Computed values

formula & space group & case & expt. & functional & remark & result \\
\hline
Cd4Zn3S5Te2 & R3m & +1% biaxial strain in the (0001) plane & - & HISS & - & calculated smallest valence-to-conduction band gap at the same k-point 0.908 eV; strain energy 1.551 meV per atom; direction-averaged in-plane stress σ$_{ip}$ (positive for tension) 0.992 GPa \\
Pt1 S6 Sn1 Zr1 & P3m1 & - & - & r²SCAN-L & doubtful: it includes the strain energy of another functional's geometry & formation energy per atom -0.89 eV atom⁻¹ \\
Be1 Cd2 Se8 Zn5 & R3m & - & - & GGA-PBEsol & without LO-TO splitting & highest optical phonon frequency at Γ 526 cm-1 \\
c-BP & - & - & volume = 11.68 Å³/atom (diffraction) & SOGGA & - & atomic volume 11.5 Å³/atom \\
RhPdCuAl & F-43m & at 6 GPa & - & LDA (VWN) & - & density of states within about 0.2 eV of the Fermi energy 0.272 states/eV per atom; average electron speed at the Fermi level 6.379 10⁵ m/s \\
PdSn2 & Fm-3m & +1.5% uniaxial strain along [001] & - & r²SCAN & - & density ρ 8.369 g/cm^3; average nearest-neighbor distance ⟨d$_{NN}$⟩ 2.809 Å; shortest center-to-vertex distance in the Sn coordination polyhedron 2.809 Å; longest Sn–neighbour distance in the first coordination sphere 2.809 Å; avg. transverse strain ε$_{T}$ -0.557 % \\
Al1 In1 N4 Sc2 & R-3m & - & - & r²SCAN & - & atomic volume 11.0 Å³/atom \\
Mn2Al3 & I4/mmm & - & - & GGA-PBEsol & - & density of states within about 0.4 eV of the Fermi energy 0.776 states/eV per atom; electron spin polarization in an energy window around E$_{F}$ -68.65 %; maximum phonon frequency at Γ (simulation cell) 392.0 cm-1; maximum local spin moment 1.408 μB \\
Rb2Na2MgZn3As4 & Fmm2 & - & - & vdW-DF2 & - & formation energy per atom -0.50 eV atom⁻¹ \\
Cr2 V1 & I4/mmm & - & - & r²SCAN & - & formation energy per atom 0.08 eV atom⁻¹ \\
Ag1 Ca2 F8 La1 & I4/mmm & - & - & r²SCAN+D4 & - & static dielectric constant 8.2 \\
Cd3 Mg2 Se1 Te4 & R3m & - & - & r²SCAN & - & calculated energy band gap 1.24 eV \\
Cl4 K1 Pd1 Rb1 & Pmmm & - & - & PBEsol+DMFT & - & calculated energy band gap 1.45 eV \\
Ag1 S2 Sb1 & Pnma & - & Ag1 S2 Sb1 (phase not stated): band gap = 1.73 eV & DD-r²SCANH & - & calculated energy band gap 1.94 eV \\
O6 Sn1 Ti2 & Ima2 & - & - & MS0 & doubtful & hole effective mass (harmonic mean over directions) 4.921 m0 \\
CuGaTeSe & Cc & - & - & PET-OMAD-S (machine-learned potential) & - & atomic volume 24.1 Å³/atom \\
Ca2 P1 Si1 Sn2 & P4mm & on the lattice of Ca2Sn2AsP & - & LDA & - & density of states within about 0.2 eV of the Fermi energy 0.410 states/eV per atom \\
Cu2 K1 O4 V1 & I-42m & - & - & HSE06 & - & atomic volume 13.1 Å³/atom \\
Br6 Li2 Sn1 & R-3 & at 4 GPa & - & rVV10 & without LO-TO splitting & highest optical phonon frequency at Γ 303 cm-1 \\
HgN6 & C2 & on the lattice of ZnN6 & - & r²SCAN & without LO-TO splitting & highest optical phonon frequency at Γ 2192 cm-1 \\
Ag1 La3 Mg2 & P4/mmm & - & - & HSE06 & - & lowest zone-center optical phonon frequency (negative if imaginary) 55.79 cm-1 \\
Al1 Cu2 Ga1 O4 & Pmma & - & - & r²SCAN & doubtful & average lattice thermal conductivity at 300 K 27.39 W/(m·K); mean phonon thermal conductivity κ$_{ph}$ at 300 K, excluding phonon-isotope scattering 27.84 W/(m·K) \\
Y3 Zr1 & Pm-3m & - & - & GGA-PBEsol & - & lowest zone-center optical phonon frequency (negative if imaginary) 106.2 cm-1; electron-phonon coupling constant λ 0.509; average distance an electron travels between collisions at 300 K 3.514 nm \\
Ca6HfSe2S6 & Fm-3m & - & - & r²SCAN & - & static dielectric constant 11.6 \\
C1 Ta2 V1 & P6$_{3}$/mmc & - & - & vdW-DF-cx & - & atomic volume 13.9 Å³/atom \\
Au2 Ir2 Ni1 & R-3m & - & - & PET-OMat-S (machine-learned potential) & without LO-TO splitting & highest optical phonon frequency at Γ 221 cm-1 \\
Cl1 F2 Rb1 & R-3m & on the lattice of CsClF2 & - & HSE06 & - & calculated smallest valence-to-conduction band gap at the same k-point 5.499 eV \\
B3 BeS & - & - & - & r²SCAN & - & atomic volume 14.4 Å³/atom \\
Mg2HfZr7Zn2 & I4mm & +1% uniaxial strain along [001] & - & MACE-MPA-0 (machine-learned potential) & - & strain energy 0.185 meV per atom; uniaxial tensile stress (negative in compression) 0.284 GPa \\
Mo8 Nb1 Ta1 & Cmmm & -1% biaxial strain in the (001) plane & - & MACE-MPA-0 (machine-learned potential) & without LO-TO splitting & highest optical phonon frequency at Γ 254 cm-1 \\
Ba2 F2 O1 Se2 Zn2 & I4/mmm & - & - & GGA-PBEsol & - & C$_{13}$ 47.08 GPa; C$_{33}$ 74.56 GPa; C$_{44}$ 28.01 GPa; polycrystalline Poisson's ratio ν (Hill average) 0.320; longitudinal wave velocity of the polycrystalline aggregate 4.164 km/s; speed of sound (shear waves, polycrystal) 2.143 km/s \\
Ir1 Pt1 W2 & Amm2 & on the lattice of W2PtAg & - & GGA-PBEsol & - & electron-phonon coupling constant λ 0.769; average distance an electron travels between collisions at 300 K 2.541 nm \\